DFT results

With GGA-PBE, we obtain for In2AlSb3 in P3m1 a volume of 34.2 Å³/atom.
With GGA-PBEsol, we obtain for CoNi3Ge2Si2 in Pm, #6 (+0.75% (001) biaxial strain) a longest Ni–X distance (X = first-shell neighbor) of 2.883 Å and a strain perpendicular to the (001) plane of -0.739 %.
With GGA-PBEsol, we obtain for CuAu-I ordered Ga0.5In0.5As a volume of 25.4 Å³/atom.
With GGA-PBEsol, we obtain for InGaAl2S5O in P1 (+1.5% biaxial strain in the (001) plane) a me* of 0.19 m0.
Calculations on La2NiZnO6 in R-3, #148 (under uniaxial strain of +1.5% in the [0001] direction) with GGA-PBEsol yield a ⟨ε⊥⟩ of -0.477 %.
Experiment gives SiC (6H, P63mc) an electron mass of 0.69 m_e. With r²SCAN, we obtain for 21R-SiC in R3m a me* of 0.49 m0.
Experimentally, unstrained Si (diamond cubic, Fd-3m) has a band gap of 1.12 eV (300 K, absorptance spectroscopy with Tauc analysis). With r²SCAN, we obtain for R8 Si (+1% (0001) biaxial strain) (remark: doubtful: the gap is so narrow that the bands may be crossed or inverted) a calculated E_gap of 0.11 eV.
Calculations on NaFeBr4 in P4/mmm with GGA-PBEsol yield a magnetic moment per atom of 0.00 μB per atom.
With CHGNet 0.3.0 (machine-learned potential), we obtain for ordered Mg0.5Zn0.5O in R-3m, #166 (+1% (0001) biaxial strain) a volume of 10.0 Å³/atom.
With r²SCAN, we obtain for Ga7P4As3 in R3 (+1% biaxial strain in the (0001) plane, other dimensions held) a calculated lowest direct bandgap of 1.625 eV.
Calculations on InSc3O6 in R3, #146 with MACE-MPA-0 (machine-learned potential) yield an arithmetic mean of the Voigt and Reuss shear moduli of 76.41 GPa, an E_VRH of 198.4 GPa, a c11 of 282.0 GPa, a c12 of 132.6 GPa, a c13 of 101.9 GPa and a c33 of 246.0 GPa.
With MACE-MPA-0 (machine-learned potential), we obtain for NbTeF2 in P4/mmm, #123 (+1.2% (001) biaxial strain) (remark: without LO-TO splitting) an ω_max(Γ) of 367 cm^-1.
With MACE-MPA-0 (machine-learned potential), we obtain for HfW in Pm-3m an energy relative to the P4/mmm phase of -167.4 meV atom⁻¹.
Calculations on VPbAs2Cl2 in P2/m (at 0.5 GPa) with LDA yield an electronic density of states near the Fermi level (within about 0.2 eV) of 0.585 states/eV per atom, a degree of spin polarisation around EF of 36.44 % and a maximum site-projected spin moment of 0.639 μB.
Calculations on NbMoRu6 in P4/mmm, #123 (+2% (001) biaxial strain) with PET-OMat-S (machine-learned potential) yield an E_strain of 11.86 meV atom⁻¹ and a mean in-plane stress σ∥ (positive = tensile) of 6.467 GPa.
Calculations on MnFeGa in P63/mmc, #194 with GGA-PBE yield an electronic density of states near the Fermi level (within about 0.2 eV) of 1.084 states/eV per atom, a degree of spin polarisation around EF of -49.12 % and a maximum site-projected spin moment of 2.685 μB.